Calculated properties

With r²SCAN, we obtain for orthorhombic Ca$_3$AsN [Pnma] a bulk modulus of 65 GPa.
Calculations on monoclinic Ga$_5$Ag$_2$Mg$_4$ [P2/m] with r²SCAN yield a bulk modulus of 64 GPa.
Calculations on tetragonal Ag$_3$SiS$_4$ [I$\bar{4}$2m] with r2SCAN+rVV10 yield a bulk modulus of 68 GPa.
With r²SCAN, we obtain for BaGaN [C2/m] a bulk modulus of 47 GPa.
With r²SCAN, we obtain for monoclinic PtMnSb$_6$ [C2/m] a bulk modulus of 49 GPa.
Calculations on tetragonal InAu$_4$Pd$_4$ [I4/mmm] with r²SCAN yield a bulk modulus of 160 GPa.
With r²SCAN, we obtain for orthorhombic Al$_3$Gd$_2$Si$_4$ [Cmce] a bulk modulus of 88 GPa.
With r2SCAN+U+rVV10, we obtain for FeTiO3 [P-1] a bulk modulus of 190 GPa. Experimentally, FeTiO3 (R-3) has a bulk modulus of 177 GPa (high-pressure X-ray diffraction).
With r²SCAN, we obtain for monoclinic Al$_2$Bi$_5$O$_{12}$ [C2/m] a bulk modulus of 131 GPa.
With r²SCAN, we obtain for orthorhombic Fe$_2$ScSiC [Cmcm] a bulk modulus of 154 GPa.
With r2SCAN+rVV10, we obtain for orthorhombic LuLaTe$_6$ [Amm2] a bulk modulus of 45 GPa.
Calculations on Al5C3N [P63/mmc] with r²SCAN yield a bulk modulus of 180 GPa.
Calculations on La2NiRh [Amm2] with r²SCAN yield a bulk modulus of 69 GPa.
Calculations on orthorhombic MoCaO$_3$ [Pnma] with GGA-PBEsol yield a bulk modulus of 188 GPa.
With r²SCAN, we obtain for hexagonal Hf$_3$N$_2$ [P6$_3$mc] a bulk modulus of 218 GPa.
Calculations on Ti3Mo3B4 [Amm2] with r²SCAN yield a bulk modulus of 254 GPa.